Calculated properties

Calculations on trigonal CaInGeH (P3m1, No. 156) with SevenNet-l3i5 (machine-learned potential) (remark: doubtful: it relaxed to a cell whose proportions differ from the given one's by over 8%) yield an elastic tensor component C44 of 12.76 GPa, a polycrystalline Poisson's ratio ν (Hill average) of 0.354, an aggregate compressional wave velocity VP of 3.655 km/s, a transverse elastic wave velocity in the polycrystal of 1.737 km/s and a Debye temperature from elastic constants of 210.2 K.
Experiment gives AgGaTe2 (I-42d) a longitudinal speed of sound of 2.99 km/s. Experiment gives AgGaTe2 (chalcopyrite, I-42d) a Debye temperature of 212 K. Calculations on tetragonal AgGaTe2 (P-4m2, No. 115) with PET-OMAD-S (machine-learned potential) yield an elastic tensor component C44 of 24.36 GPa, a polycrystalline Poisson's ratio ν (Hill average) of 0.336, an aggregate compressional wave velocity VP of 3.426 km/s, a transverse elastic wave velocity in the polycrystal of 1.704 km/s and a Debye temperature from elastic constants of 183.0 K.
With PET-MAD-S 1.6 (machine-learned potential), we obtain for rhombohedral Ta2V2C3 (R3m, No. 160) an elastic tensor component C44 of 162.8 GPa, a polycrystalline Poisson's ratio ν (Hill average) of 0.232, an aggregate compressional wave velocity VP of 6.505 km/s, a transverse elastic wave velocity in the polycrystal of 3.843 km/s and a Debye temperature from elastic constants of 568.2 K.
With PET-MAD-S 1.6+D3(BJ) (machine-learned potential), we obtain for rhombohedral GeHfO3 (R3m, No. 160) an elastic tensor component C44 of 42.38 GPa, a polycrystalline Poisson's ratio ν (Hill average) of 0.340, an aggregate compressional wave velocity VP of 5.332 km/s, a transverse elastic wave velocity in the polycrystal of 2.628 km/s and a Debye temperature from elastic constants of 364.8 K.
With PBEsol, we obtain for tetragonal ordered GaP0.25As0.25Sb0.5 (P-4m2, No. 115) an elastic tensor component C44 of 43.73 GPa, a polycrystalline Poisson's ratio ν (Hill average) of 0.256, a calculated Vickers hardness (empirical relation) of 5.299 GPa, an aggregate compressional wave velocity VP of 4.515 km/s, a transverse elastic wave velocity in the polycrystal of 2.585 km/s and a Debye temperature from elastic constants of 293.1 K.
With PET-OMAD-S (machine-learned potential), we obtain for rhombohedral ordered SnS0.2Se0.4Te0.4 (R3m, No. 160) an elastic tensor component C44 of 42.85 GPa, a polycrystalline Poisson's ratio ν (Hill average) of 0.304, an aggregate compressional wave velocity VP of 3.508 km/s, a transverse elastic wave velocity in the polycrystal of 1.862 km/s and a Debye temperature from elastic constants of 205.3 K.
Calculations on trigonal HfTi2Cu3 (P-3m1, No. 164) with PET-OMat-S (machine-learned potential) yield an elastic tensor component C44 of 30.17 GPa, a polycrystalline Poisson's ratio ν (Hill average) of 0.372, an aggregate compressional wave velocity VP of 4.470 km/s, a transverse elastic wave velocity in the polycrystal of 2.015 km/s and a Debye temperature from elastic constants of 272.0 K.
Calculations on tetragonal AgPN2 (I-42d, No. 122) with PET-OMat-S (machine-learned potential) yield an elastic tensor component C44 of 107.1 GPa, a polycrystalline Poisson's ratio ν (Hill average) of 0.295, an aggregate compressional wave velocity VP of 6.793 km/s, a transverse elastic wave velocity in the polycrystal of 3.661 km/s and a Debye temperature from elastic constants of 542.6 K.
Calculations on tetragonal ZrIn2Si (I4/mmm, No. 139) with PET-OMat-S (machine-learned potential) yield an elastic tensor component C44 of 15.24 GPa, a polycrystalline Poisson's ratio ν (Hill average) of 0.391, an aggregate compressional wave velocity VP of 3.793 km/s, a transverse elastic wave velocity in the polycrystal of 1.604 km/s and a Debye temperature from elastic constants of 196.5 K.
Calculations on tetragonal Cs2CdO2 (I4/mmm, No. 139) with MACE-MPA-0 (machine-learned potential) yield an elastic tensor component C44 of 4.30 GPa, a polycrystalline Poisson's ratio ν (Hill average) of 0.342, an aggregate compressional wave velocity VP of 2.347 km/s, a transverse elastic wave velocity in the polycrystal of 1.149 km/s and a Debye temperature from elastic constants of 123.5 K.
Calculations on zircon-type ScVO4 (I41/amd, No. 141) with PBEsol yield an elastic tensor component C44 of 27.56 GPa, a frequency of the highest optical mode at Γ in the computed cell of 922.3 1/cm, a polycrystalline Poisson's ratio ν (Hill average) of 0.367, an aggregate compressional wave velocity VP of 7.678 km/s, a transverse elastic wave velocity in the polycrystal of 3.521 km/s and a Debye temperature from elastic constants of 521.0 K.
Calculations on Zr2Pt2GaAs (I-42d) with PET-OMat-S (machine-learned potential) yield an elastic tensor component C44 of 66.51 GPa, a polycrystalline Poisson's ratio ν (Hill average) of 0.321, an aggregate compressional wave velocity VP of 4.656 km/s, a transverse elastic wave velocity in the polycrystal of 2.391 km/s and a Debye temperature from elastic constants of 293.8 K.
Calculations on CuAl6Si2 (P-62m) with MACE-MPA-0 (machine-learned potential) yield an elastic tensor component C44 of 20.64 GPa, a polycrystalline Poisson's ratio ν (Hill average) of 0.378, an aggregate compressional wave velocity VP of 6.026 km/s, a transverse elastic wave velocity in the polycrystal of 2.669 km/s and a Debye temperature from elastic constants of 357.3 K.
With HSE06, we obtain for TiIrAl5 (P4/mmm) an elastic tensor component C44 of 68.13 GPa, a polycrystalline Poisson's ratio ν (Hill average) of 0.265, an aggregate compressional wave velocity VP of 6.370 km/s, a transverse elastic wave velocity in the polycrystal of 3.602 km/s and a Debye temperature from elastic constants of 472.1 K.
Calculations on trigonal CoAu2In2 (P3m1, No. 156) with PET-OMat-S (machine-learned potential) yield an elastic tensor component C44 of 32.90 GPa, a polycrystalline Poisson's ratio ν (Hill average) of 0.381, an aggregate compressional wave velocity VP of 3.152 km/s, a transverse elastic wave velocity in the polycrystal of 1.384 km/s and a Debye temperature from elastic constants of 172.4 K.
Calculations on YAu4Sn (P6/mmm) with PET-OMat-S (machine-learned potential) yield an elastic tensor component C44 of 10.33 GPa, a polycrystalline Poisson's ratio ν (Hill average) of 0.426, an aggregate compressional wave velocity VP of 2.849 km/s, a transverse elastic wave velocity in the polycrystal of 1.024 km/s and a Debye temperature from elastic constants of 125.2 K.
Calculations on tetragonal LaSiAl3 (I4mm, No. 107) with PET-MAD-S 1.6 (machine-learned potential) yield an elastic tensor component C44 of 31.55 GPa, a polycrystalline Poisson's ratio ν (Hill average) of 0.329, an aggregate compressional wave velocity VP of 5.585 km/s, a transverse elastic wave velocity in the polycrystal of 2.823 km/s and a Debye temperature from elastic constants of 347.6 K.
With PET-OMat-S (machine-learned potential), we obtain for Sr2AgSb (R-3m) an elastic tensor component C44 of 22.36 GPa, a polycrystalline Poisson's ratio ν (Hill average) of 0.240, an aggregate compressional wave velocity VP of 3.357 km/s, a transverse elastic wave velocity in the polycrystal of 1.964 km/s and a Debye temperature from elastic constants of 204.6 K.
Calculations on tetragonal Ti2PtSi2 (P4/mbm, No. 127) with PET-OMat-S (machine-learned potential) yield an elastic tensor component C44 of 101.3 GPa, a polycrystalline Poisson's ratio ν (Hill average) of 0.266, an aggregate compressional wave velocity VP of 6.039 km/s, a transverse elastic wave velocity in the polycrystal of 3.411 km/s and a Debye temperature from elastic constants of 459.0 K.
Calculations on In3GaAs3Bi (R3m) with PBEsol yield an elastic tensor component C44 of 21.61 GPa, a polycrystalline Poisson's ratio ν (Hill average) of 0.298, an aggregate compressional wave velocity VP of 3.712 km/s, a transverse elastic wave velocity in the polycrystal of 1.991 km/s and a Debye temperature from elastic constants of 215.4 K.
With MACE-MPA-0 (machine-learned potential), we obtain for tetragonal CoAl5 (P4/mmm, No. 123) an elastic tensor component C44 of 31.44 GPa, a polycrystalline Poisson's ratio ν (Hill average) of 0.330, an aggregate compressional wave velocity VP of 6.397 km/s, a transverse elastic wave velocity in the polycrystal of 3.223 km/s and a Debye temperature from elastic constants of 438.7 K.
With HSE06, we obtain for cubic Zn2Ge (Fm-3m, No. 225) an elastic tensor component C44 of 33.25 GPa, a polycrystalline Poisson's ratio ν (Hill average) of 0.329, an aggregate compressional wave velocity VP of 4.070 km/s, a transverse elastic wave velocity in the polycrystal of 2.055 km/s and a Debye temperature from elastic constants of 260.8 K.
With PET-MAD-S 1.6 (machine-learned potential), we obtain for tetragonal Pd8Al (I4/mmm, No. 139) an elastic tensor component C44 of 70.79 GPa, a polycrystalline Poisson's ratio ν (Hill average) of 0.382, an aggregate compressional wave velocity VP of 4.561 km/s, a transverse elastic wave velocity in the polycrystal of 1.994 km/s and a Debye temperature from elastic constants of 273.7 K.
With SevenNet-0 (machine-learned potential), we obtain for trigonal GaSiO3 (P-31m, No. 162) an elastic tensor component C44 of 33.40 GPa, a polycrystalline Poisson's ratio ν (Hill average) of 0.302, an aggregate compressional wave velocity VP of 6.801 km/s, a transverse elastic wave velocity in the polycrystal of 3.622 km/s and a Debye temperature from elastic constants of 525.9 K.
Calculations on KBeSb (P-6m2) with PET-OMAD-S (machine-learned potential) yield an elastic tensor component C44 of 14.01 GPa, a polycrystalline Poisson's ratio ν (Hill average) of 0.198, an aggregate compressional wave velocity VP of 4.440 km/s, a transverse elastic wave velocity in the polycrystal of 2.725 km/s and a Debye temperature from elastic constants of 298.6 K.
Calculations on tetragonal CaTl2GeSe4 (I-42m, No. 121) with PBEsol yield an elastic tensor component C44 of -3.07 GPa.
With PET-MAD-S 1.6 (machine-learned potential), we obtain for tetragonal ordered LiGa0.5Al0.5O2 (I-4, No. 82) an elastic tensor component C44 of 85.70 GPa, a polycrystalline Poisson's ratio ν (Hill average) of 0.275, an aggregate compressional wave velocity VP of 7.035 km/s, a transverse elastic wave velocity in the polycrystal of 3.917 km/s and a Debye temperature from elastic constants of 595.3 K.
Calculations on hexagonal YHf2B6 (P6/mmm, No. 191) with PET-OMAD-S (machine-learned potential) yield an elastic tensor component C44 of 197.0 GPa, a polycrystalline Poisson's ratio ν (Hill average) of 0.145, an aggregate compressional wave velocity VP of 7.142 km/s, a transverse elastic wave velocity in the polycrystal of 4.602 km/s and a Debye temperature from elastic constants of 689.8 K.
With MACE-MPA-0 (machine-learned potential), we obtain for rhombohedral NaNiCl3 (R-3, No. 148) an elastic tensor component C44 of 12.08 GPa, a polycrystalline Poisson's ratio ν (Hill average) of 0.298, an aggregate compressional wave velocity VP of 4.245 km/s, a transverse elastic wave velocity in the polycrystal of 2.277 km/s and a Debye temperature from elastic constants of 269.9 K.
Calculations on trigonal CaYAg2Ge2 (P-3m1, No. 164) with PET-OMat-S (machine-learned potential) yield an elastic tensor component C44 of 30.70 GPa, a polycrystalline Poisson's ratio ν (Hill average) of 0.268, an aggregate compressional wave velocity VP of 4.090 km/s, a transverse elastic wave velocity in the polycrystal of 2.304 km/s and a Debye temperature from elastic constants of 271.6 K.
Calculations on ScPt2Ag (I4/mmm) with PET-MAD-S 1.6 (machine-learned potential) yield an elastic tensor component C44 of 89.12 GPa, a polycrystalline Poisson's ratio ν (Hill average) of 0.305, an aggregate compressional wave velocity VP of 4.238 km/s, a transverse elastic wave velocity in the polycrystal of 2.245 km/s and a Debye temperature from elastic constants of 293.7 K.
With PBEsol, we obtain for tetragonal ordered InAs0.6Sb0.4 (I-4m2, No. 119) an elastic tensor component C44 of 30.51 GPa, a polycrystalline Poisson's ratio ν (Hill average) of 0.298, a calculated Vickers hardness (empirical relation) of 3.513 GPa, an aggregate compressional wave velocity VP of 3.783 km/s, a transverse elastic wave velocity in the polycrystal of 2.030 km/s and a Debye temperature from elastic constants of 215.6 K.